[vdW-DF3-opt2] monoclinic InCu5Au6 (#10), (001) face, 19.9 Å thick: work function = 5.28 eV
[PBEsol] tetragonal MoNb7 (#123), V_Nb[0] center (site 2 of 4), Nb-rich case, periodic cell with 32 atoms: formation enthalpy = 3.02 eV
[vdW-DF2] tetragonal ordered Mg0.25Zn0.75Pd (#123): density of states N(E) averaged over approximately E_F ± 0.4 eV = 0.254 states/eV per atom
[PBEsol] tetragonal Ru4WTi5 (#123): C33 = 403.1 GPa, C44 = 94.05 GPa, Poisson's ratio ν_H in the Hill approximation = 0.297, speed of sound (longitudinal, polycrystalline) = 6.235 km/s, transverse wave speed c_T in a polycrystalline solid = 3.352 km/s, θ_D from elastic constants = 457.8 K
[PBEsol] ZrBrCl, Se substituting for Cl in a sheet, 25% Se: calculated maximum gap around the Fermi energy = 0.224 eV, calculated energy gap between occupied and unoccupied states = 0.000 eV
[LDA] Ag2ZnF5 (Cc), Cd substituting for Zn, 1 in 4 (remark: doubtful: the average over energy may be far from the value at the Fermi level itself, and can even change the other way): density of states N(E) averaged over approximately E_F ± 0.4 eV = 0.447 states/eV per atom
[HSE06] trigonal W5V5Ti2 (#156), W_Ti[0] center (14-fold site), supercell of 36 atoms: density of states N(E) averaged over approximately E_F ± 0.4 eV = 0.849 states/eV per atom
[PBE0] Ba5Ta4O15 (P-3m1), Re substituting for Ta (3-fold site), 1 in 4 (remark: doubtful: the run may have ended in a false, metastable or unconverged electronic or spin state): calculated maximum gap around the Fermi energy = 2.145 eV, calculated energy gap between occupied and unoccupied states = 0.000 eV; vs measured: undoped Ba5Ta4O15 (P-3m1): band gap 4.5 eV (powder, diffuse reflectance)
[HSE06+D3] triclinic ZnAs2F12 (#2), 2D slab, 2-layer stack: calculated band-gap energy = 6.90 eV
[r2SCAN+SOC] MgY2Cu2 (P4/mbm), (100) surface, 3.8 Å film: surface energy σ = 1.29 J/m2
[HSE06] Nb2V2CN3 (P3m1): density of states N(E) averaged over approximately E_F ± 0.4 eV = 0.281 states/eV per atom
[PET-MAD-S 1.6 (machine-learned potential)] rhombohedral PdPtLa2 (#166): bulk modulus K = 64 GPa